According to PW91, Cu6AlGa [Pmm2] (on the lattice of Cu6AlSn) has a density of states within about 0.2 eV of the Fermi level of 0.337 states/eV per atom.
At the PBE+rVV10L level, HfWSi₄ [Amm2, orthorhombic] shows a density of states within about 0.2 eV of the Fermi level of 0.456 states/eV per atom.
According to LDA (VWN), MnRu₂Co [P3m1, trigonal] has a density of states within about 0.2 eV of the Fermi level of 1.210 states/eV per atom, a mean Fermi velocity of 3.225 10⁵ m/s and a largest spin moment on one atom of 0.000 μB.
According to PBE, bcc cobalt has a density of states within about 0.2 eV of the Fermi level of 1.508 states/eV per atom, a mean Fermi velocity of 3.194 10⁵ m/s, a spin polarisation near the Fermi level of -80.70 % and a largest spin moment on one atom of 1.746 μB. As measured, Co (Im-3m) has an ordered moment of 1.7 μB (film, for Co).
According to vdW-DF-cx, W₂Co₂CuAl₃ [Pmmm, orthorhombic] (ε_biax = +1.5% in the (100) plane, all other strains zero) has a density of states within about 0.2 eV of the Fermi level of 0.821 states/eV per atom.
At the PBE level, WMo [Cmmm, orthorhombic] (+1% uniaxial deformation along [001]) shows a density of states within about 0.2 eV of the Fermi level of 0.532 states/eV per atom, a mean Fermi velocity of 7.798 10⁵ m/s and a uniaxial stress, positive in tension of 3.311 GPa.
At the r²SCAN level, Mo₆AlIn [Pm3̄, cubic] shows a density of states within about 0.2 eV of the Fermi level of 0.482 states/eV per atom.
According to LDA, WC-type NbN [P-6m2] (-2.4% biaxial strain in the (10-10) plane) has a density of states within about 0.2 eV of the Fermi level of 0.127 states/eV per atom.